Formula; Symmetry; Case; lab value; Functional; Calculated direct band gap [eV]
rocksalt AgBr; No. 225; +0.5% biaxial strain parallel to (111); unstrained AgBr (phase not stated): smallest direct gap = 4.44 eV (4.2 K, exciton peak plus binding energy, optical absorption); HSE06; 3.950
wurtzite MgTe; No. 186; -; band gap = 3.49 eV (β, wurtzite, direct); RPBE; 2.433
K6ZnS4; No. 186; under uniaxial strain of -1.5% in the [11-20] direction; -; PBEsol; 2.076
Cu4In3AlO8; No. 10; under 6 GPa; -; SCAN; 1.015
LaBiIn2O6; No. 164; -2.4% biaxial strain parallel to (0001); -; PBEsol0; 4.235
Sc2InGaN4; No. 47; -; -; GW (G0W0 from PBE); 0.778
Ga3AlN4; No. 6; -1% biaxial strain parallel to (001); Ga3AlN4 (alloy, P63mc): band gap = 3.95 eV (film, 106 nm, 300 K, spectroscopic ellipsometry); PBE0@PBE; 4.226
MgCdZn2Te4; No. 6; (001) in-plane biaxial strain of -2.25%, no out-of-plane cell relaxation; -; PBE+D3; 1.402
rock-salt InN; Fm-3m; on the lattice of HfN; unstrained InN (wurtzite, P63mc): band gap = 0.7 eV (298 K, approximate); PBE; 1.621
InGa2AlP4; Pm; -; -; HSE06@PBE; 2.234
GeSi4; No. 160; -; -; PBEsol; 1.227
CaAl2HfO6; No. 155; -; -; PBE; 3.938